PBEsol gives orthorhombic SnTiCa2O6 [Pmm2] (remark: doubtful) a hole effective mass mh* harmonically averaged over directions of 1.599 m_0.

optB88-vdW predicts that B2 ScAg [Pm-3m] has a C44 of 43.54 GPa, a Poisson's ratio νH in the Hill approximation of 0.333, a speed of sound (longitudinal, polycrystalline) of 4.465 km/s, an aggregate shear-wave velocity VS of 2.236 km/s and a θD from elastic constants of 274.1 K.

PBE gives hexagonal-diamond germanium a volume per atom of 24 Å³ per atom. In the lab, Ge (Fd-3m) shows a volume of 22.63 Å³/atom (diffraction).

PBE+D3(BJ) gives hexagonal GaInS2 [P6_3mc] a calculated energy band gap of 1.0 eV.

PBE gives rhombohedral HgBaF4 [R-3m] (keeping the BaCdF4 lattice) a calculated energy band gap of 2.4 eV.

PET-MAD-S 1.6 (machine-learned potential) predicts that rhombohedral GaIn4As5 [R3m] (remark: without LO-TO splitting) has a highest Γ-point phonon frequency of 253 cm-1. In experiments on In0.8Ga0.2As (alloy, F-43m), the highest zone-centre phonon is 250 cm⁻¹ (far-infrared reflectivity).

PBEsol gives Pb3SSeTe [P3m1] a C33 of 73.43 GPa, a C44 of 47.37 GPa, a Poisson's ratio νH in the Hill approximation of 0.262, a speed of sound (longitudinal, polycrystalline) of 3.337 km/s, an aggregate shear-wave velocity VS of 1.894 km/s and a θD from elastic constants of 204.0 K.

PBE+rVV10L gives trigonal Co2Rh [P-3m1] ((0001) plane strained biaxially by +2%) a total magnetic moment per atom of 1.2 Bohr magnetons per atom.

r2SCAN+rVV10 predicts that trigonal GeBi3SbSe7 [P3m1] has a hole effective mass mh* harmonically averaged over directions of 0.173 m_0.

r2SCAN gives rhombohedral Sr3TeO6 (strontium orthotellurate) [R-3] a me* of 0.46 m_0.

MACE-MPA-0 (machine-learned potential) predicts that trigonal AlGaCO [P3m1] (remark: doubtful: it relaxed to a cell whose proportions differ from the given one's by over 8%) has a Hill-averaged shear modulus GH of 47.56 GPa, a modulus of elasticity (Hill average) of 125.0 GPa, a C11 of 254.0 GPa, a C12 of 131.1 GPa, a C13 of 73.33 GPa and a C33 of 98.94 GPa.

PBE+D3(BJ) predicts that tetragonal MoN (molybdenum mononitride) [I4/mmm] has a calculated energy band gap of 0.0 eV. Experiment gives MoN (phase not stated) a band gap of 0 eV (a metal, no gap).

PET-OMAD-S+D3(BJ) (machine-learned potential) predicts that GaIn2AsSb2 [Imm2] has a Hill-averaged shear modulus GH of 21.79 GPa, a modulus of elasticity (Hill average) of 57.30 GPa, a Poisson's ratio νH in the Hill approximation of 0.315, a theoretical Vickers hardness (Hv, empirical model) of 3.290 GPa, a speed of sound (longitudinal, polycrystalline) of 3.712 km/s and an aggregate shear-wave velocity VS of 1.930 km/s.

LAK gives quartz-type aluminum arsenate a me* of 0.47 m_0.

PBEsol+D3(BJ) predicts that a 2D sheet of Ga4TeSeS2 (biaxial in-plane strain ε = +4%) has a hole effective mass mh* harmonically averaged over directions of 0.225 m_0, a strain energy of 24.68 meV/atom and an average in-plane stress σ2D (+ tensile, − compressive) of 3.187 N/m.

r2SCAN gives orthorhombic GeSi2C2Sn [Imm2] (remark: doubtful: it includes the strain energy of another functional's geometry) a ΔHf of 0.2 eV atom⁻¹.

PBEsol gives trigonal ZrTaCN [P3m1] (-1.2% uniaxial deformation along [1-100]) a lattice parameter along the a axis of 3.036 Å, a c lattice constant of 5.775 Å, a calculated density of 10.65 g/cm^3, an average nearest-neighbor distance ⟨dNN⟩ of 2.242 Å, a min. N–1NN distance of 2.234 Å and a longest N bond length in the first coordination shell of 2.324 Å.

SevenNet-0 (machine-learned potential) gives rhombohedral Zn2RbBO3Br2 [R32] a Hill-averaged shear modulus GH of 10.87 GPa, a modulus of elasticity (Hill average) of 28.76 GPa, a C11 of 70.74 GPa, a C12 of 30.75 GPa, a C13 of 15.26 GPa and a C33 of 23.97 GPa.

PBE predicts that monoclinic InCo2CuO4 [C2/m] has a DOS within ~0.2 eV of EF of 0.425 states/eV per atom.

r2SCAN predicts that PbSiGe2 [P3m1] has a DOS at the Fermi level of 0.193 states/eV per atom and a Fermi velocity averaged over the Fermi surface of 4.220 10⁵ m/s.

HSE06@PBE predicts that YInAl2O6 [R32] has a calculated energy band gap of 3.8 eV.

PBE predicts that L12 Zn3Mn [Pm-3m] (keeping the VZn3 lattice) (remark: doubtful) has a Hill-averaged shear modulus GH of 45.71 GPa, a modulus of elasticity (Hill average) of 116.8 GPa, a C11 of 121.5 GPa, a C12 of 70.55 GPa, a C44 of 67.56 GPa and a Poisson's ratio νH in the Hill approximation of 0.278.

PBE predicts that rock salt zirconium carbide [Fm-3m] has a DOS within ~0.2 eV of EF of 0.154 states/eV per atom and a Fermi velocity averaged over the Fermi surface of 5.625 10⁵ m/s.

PBEsol gives hexagonal Co6CdGe6 [P6/mmm] a volume per atom of 13 Å³ per atom.

PBEsol gives tetragonal Ga2NP [P4/mmm] a ΔHf of 0.3 eV atom⁻¹.

PBE predicts that tetragonal BiLiGe2O6 [P4/mmm] (at 6 gigapascals) has a volume per atom of 11 Å³ per atom.

PET-OMat-S (machine-learned potential) gives tetragonal Nb5HfCN5 [P4mm] a C11 of 459.1 GPa, a C12 of 276.4 GPa, a C13 of 122.4 GPa, a C33 of 489.8 GPa and a C44 of -108.6 GPa.

r2SCAN0 gives cubic SrZrO3 [Pm-3m] a calculated lowest direct bandgap of 6.481 eV.

PET-OMat-S (machine-learned potential) predicts that tetragonal Tl2V3Sc3C2 [P-4m2] ((110) plane strained biaxially by -1%) has a strain energy of 2.380 meV/atom and an average of the two in-plane principal stresses (tension taken as positive) of -2.404 GPa.

PBE gives tetragonal Sr2NaCBr [P4mm] a ΔHf of -0.2 eV atom⁻¹.

PBE predicts that rhombohedral NiAl (nickel monoaluminide) [R-3m] has a DOS within ~0.2 eV of EF of 0.716 states/eV per atom, a Fermi velocity averaged over the Fermi surface of 4.080 10⁵ m/s, an unscreened plasma energy averaged over polarisation directions of 5.645 eV, an intraband plasma frequency ωp (E ∥ ab) of 5.663 eV, a bare c-axis plasma frequency ωp,c of 5.609 eV and a ⟨ρλ⟩ (orientational average) of 8.024 10⁻¹⁶ Ω m².

PET-MAD-S 1.6 (machine-learned potential) predicts that orthorhombic SnGe3O8 [Cmmm] (-1.5% uniaxial deformation along [001]) has a strain energy of 2.947 meV/atom and a uniaxial normal stress (compression negative) of -6.368 GPa.